Calculated properties

GGA-PBE run on TlBiSe2 (No. 166) finished: cell volume per atom = 30.8 Å^3/atom
GGA-PBE run on Hf3Si3N8 (No. 44) finished: cell volume per atom = 11.4 Å^3/atom
GGA-PBEsol run on Al4PAs3 (Amm2) finished: cell volume per atom = 22.3 Å^3/atom
LDA run on InGaAl10N6P6 (No. 1) finished: cell volume per atom = 14.9 Å^3/atom
GGA-PBEsol run on In2AlP2As (No. 8) finished: cell volume per atom = 24.4 Å^3/atom
CHGNet 0.3.0 (machine-learned potential) run on rocksalt MgS finished: cell volume per atom = 17.9 Å^3/atom; vs experiment: volume 17.61 Å³/atom (diffraction)
PET-OMAD-S (machine-learned potential) run on SnSi3 (No. 122) finished: cell volume per atom = 18.0 Å^3/atom
MACE-MPA-0 (machine-learned potential) run on Cs3RbPt2Cl12 (No. 115) finished: cell volume per atom = 33.3 Å^3/atom